Simulation summary

| Compound | Space group | Case | Theory | Result | measured |
|---|---|---|---|---|---|
| Rb2LiMoCl6 | P-6m2 | - | r²SCAN | E_form -1.8 eV per atom | - |
| Li4GeO5 | Pmn21 | - | r²SCAN | theoretical density 3.58 g cm⁻³; decomposition energy (negative if stable) 137 meV atom⁻¹; E_coh 4.24 eV per atom | - |
| Hf2Mn3N4 | Cm | - | r²SCAN | total magnetic moment per atom 0.0 μ_B/atom | - |
| AgTiF6 | P-1 | - | r²SCAN | theoretical density 4.04 g cm⁻³; decomposition energy (negative if stable) -6 meV atom⁻¹; E_coh 4.37 eV per atom | - |
| PbB2O3F2 | Pba2 | - | r2SCAN+rVV10 | B_0 82 GPa | - |
| Bi3YO4S2 | Cm | - | HSE | calculated electronic band gap 2.5 eV | - |
| Lu4CuFe2O12 | C2 | - | r2SCAN+U | theoretical density 8.18 g cm⁻³; decomposition energy (negative if stable) 88 meV atom⁻¹ | - |
| rubidium hexachlorotechnetate(IV) (Rb2TcCl6) | Fm-3m | - | a test of r2SCAN+rVV10's magnetic order (no splitting calculated) | average altermagnetic spin splitting (HSE06) 0.000 eV | - |
| ZrHfBa2O6 | Fm-3m | - | G0W0 with the Bethe-Salpeter equation (from r2SCAN) | calculated G0W0+BSE optical gap 4.95 eV; lowest G₀W₀-BSE excitation energy at Q = 0 4.95 eV; calculated exciton binding energy E_b accounted for in the optical band gap 0.45 eV | - |
| NiCoF6 | R-3 | - | HSE | maximum on-site magnetic moment 1.75 Bohr magnetons; magnetization 0.38 T; FM stabilisation energy against the most favourable competing order 20 meV per magnetic atom | - |
| Cr2TiScB6 | Amm2 | spin polarization neglected | r²SCAN | G-modulus 230 GPa; modulus of elasticity 532 GPa | - |
| MoHf2Li | Fm-3m | - | r²SCAN | V/N 18 Å^3/atom | - |
| Sn3Ge2As2Te5 | Cm | - | rev-vdW-DF2 | theoretical density 6.14 g cm⁻³ | - |
| MgNi3B2 | P6/mmm | - | r²SCAN | V/N 10 Å^3/atom | - |
| shandite Sn2Ni3S2 | - | - | r²SCAN | V/N 16 Å^3/atom | volume = 16.25 Å³/atom (diffraction) |
| lanthanum lutetium oxide (LaLuO3) | C2/m | - | HSE | V/N 15 Å^3/atom | - |
| TcW3(110) surface | Fm-3m | - | r²SCAN | specific surface energy 3.2 J m⁻² | - |
| chromium diboride (CrB2) | R-3m | spin polarization neglected | r²SCAN | V/N 8 Å^3/atom | CrB2 (P6/mmm): volume = 7.82 Å³/atom (diffraction) |
| Au2Cu3Pd | P4/nmm | - | r²SCAN | V/N 14 Å^3/atom | - |
| BaZrN2 | R-3m | - | HSE | calculated electronic band gap 0.4 eV | BaZrN2 (P4/nmm): band gap = 1.97 eV (polycrystal, optical absorption edge) |
| MgCuP | Pnma | - | r2SCAN+rVV10 | total magnetic moment per atom 0.0 μ_B/atom | - |
| copper(II) fluoride (CuF2) | Pbca | - | r2SCAN+D4 | V/N 11 Å^3/atom | CuF2 (P21/c): volume = 11.45 Å³/atom (diffraction) |
| LuB2C2 | Pbam | - | GGA-PBEsol | V/N 10 Å^3/atom | LuB2C2 (P4/mbm): volume = 9.76 Å³/atom (diffraction) |
| O3-NaTiS2 | R-3m | - | r2SCAN+rVV10 | E_form -1.6 eV per atom | - |